crystal & symmetry & case & measured & functional & remark & result \\
\hline
AgO$_{2}$Sr & C2/m, No. 12 & - & - & r²SCAN & - & lattice constant a 7.231 Å; lattice constant b 9.510 Å; lattice constant c 3.586 Å; density 6.127 g/cm³; mean distance to the nearest neighbour 2.172 Å; β of the conventional cell 90.76 ° \\
NOSe$_{2}$ & P$\bar{1}$, No. 2 & P = 1 GPa & - & r²SCAN+D3(BJ) & - & lattice constant a 4.047 Å; lattice constant b 7.785 Å; lattice constant c 10.22 Å; density 4.261 g/cm³; mean distance to the nearest neighbour 1.712 Å; shortest distance from N to its first shell of neighbours 1.712 Å \\
γ-O$_{3}$W & - & +2% uniaxial strain parallel to [010] & O3W (monoclinic, P21/c): a = 7.297, b = 7.528, c = 7.68 Å (powder, P21/n setting, XRD Rietveld refinement, on the paper's own axes) & GGA-PBEsol & doubtful: the cells may differ in a second way, such as a distortion that only some of them made, so their differences needn't come from the stated change & lattice constant a 7.636 Å; lattice constant c 10.74 Å; shortest distance from W to its first shell of neighbours 1.789 Å; longest distance from W to its first shell of neighbours 2.067 Å; mean transverse strain -0.669 % \\
MoZr & P4/nmm, No. 129 & - & - & r²SCAN & - & lattice constant a 3.217 Å; lattice constant c 7.337 Å; density 8.187 g/cm³; mean distance to the nearest neighbour 2.808 Å \\